DFT results

VNb in P21/m, monoclinic | PBEsol | ρ 7.799 g/cc | average distance from each atom to its closest neighbor 2.607 Å | cell length a 2.748 Å | unit cell dimension b 4.390 Å | c-axis lattice parameter 5.164 Å | conventional-cell β 100.4 degrees
FeB-type YNi in Pnma | PBEsol | formation energy per atom -0.4 eV atom⁻¹
SnSiS4 in P-4m2, tetragonal | GW (G0W0 from PBE) | calculated direct gap Eg,dir 2.700 eV
alpha-quartz GeO2 | rigid-ion Morse (force field) | mean atomic volume 17 A^3/atom [experimental value: volume 13.53 Å³/atom (diffraction)]
wurtzite AlP in P63mc, +2% uniaxial strain along [1-100] | PBE+D4 | average electronic part of the relative permittivity 8.225 [experimental value: unstrained AlP (F-43m): electronic permittivity 7.54]
zinc-blende InSb | CHGNet 0.3.0+D3(BJ) (machine-learned potential) | mean atomic volume 35 A^3/atom [experimental value: volume 33.85 Å³/atom (diffraction)]
SiSn in P3m1, trigonal | HSE06@PBE | calculated direct gap Eg,dir 0.617 eV
Ta3Mo3ZnGe in R3, rhombohedral, +0.8% uniaxial strain along [0001] | PBE | cell length a 7.144 Å | c-axis lattice parameter 8.828 Å | ρ 12.37 g/cc | average distance from each atom to its closest neighbor 2.588 Å | minimum distance from Mo to its nearest neighbors 2.513 Å | first-shell Mo bond distance (max.) 3.116 Å
CdCuW2O8 in P2, monoclinic | SevenNet-l3i5 (machine-learned potential) (remark: without LO-TO splitting) | maximum zone-center phonon frequency (no LO-TO splitting) 820 cm-1
pyrochlore Pb2Ta2O7 in Fd-3m, cubic | PBE | formation energy per atom -2.3 eV atom⁻¹
Sn4GeS5Se5 in P3m1 | PBE+D3(BJ) | cell length a 3.710 Å | c-axis lattice parameter 29.33 Å | ρ 5.237 g/cc | average distance from each atom to its closest neighbor 2.619 Å | minimum distance from Ge to its nearest neighbors 2.510 Å | first-shell Ge bond distance (max.) 2.514 Å
rock-salt YSb in Fm-3m | PBEsol (remark: without LO-TO splitting) | maximum zone-center phonon frequency (no LO-TO splitting) 169 cm-1
NaAlO2 in R-3m, rhombohedral | PBE (remark: without LO-TO splitting) | maximum zone-center phonon frequency (no LO-TO splitting) 667 cm-1
WCu in R-3m, rhombohedral, -1.5% biaxial strain in the (0001) plane | EAM (force field) | mean atomic volume 15 A^3/atom
Ge4SSe2Te in Pmmm, orthorhombic | PBEsol | Voigt–Reuss–Hill shear modulus 46.86 GPa | E_VRH 113.2 GPa | Poisson's ratio (Voigt–Reuss–Hill average) 0.207 | longitudinal wave speed cL in a polycrystal 4.699 km/s | isotropic aggregate VS 2.855 km/s | θD^el 335.4 K
Cd2Zn2S3Se in P3m1, trigonal | SevenNet-0 (machine-learned potential) | bulk modulus 57 GPa
Hf3Mo3C4Si2 in P-3m1, trigonal, on the lattice of Ti3Mo3C4Si2 | r²SCAN+rVV10 | density of states within about 0.4 eV of the Fermi energy 0.394 states/eV per atom
HfSn2S3Se3 in P3m1, trigonal | HSE06 | calculated band gap 1.0 eV
Mg3HfSn2O9 in P4/mmm | HSE06@PBE | calculated band gap 2.2 eV
Al5NP3As in Imm2, orthorhombic | GFN1-xTB (tight binding) | Voigt–Reuss–Hill shear modulus 34.55 GPa | E_VRH 89.39 GPa | Poisson's ratio (Voigt–Reuss–Hill average) 0.294 | empirically estimated Vickers hardness 5.216 GPa | longitudinal wave speed cL in a polycrystal 6.617 km/s | isotropic aggregate VS 3.576 km/s
InGaPAs in R3m, rhombohedral | GFN1-xTB (tight binding) | min. optical phonon freq. at Γ (imag. as negative) 35.65 cm-1
AuIn in P3m1, -3% biaxial strain in the (0001) plane | revTPSS | density of states within about 0.4 eV of the Fermi energy 0.335 states/eV per atom
InS, free-standing 2D crystal | LDA | ionization potential 6.6 eV
Zr2S2SeTe, sheet, +1.5% biaxial strain in its plane | BLYP | ionization potential 4.9 eV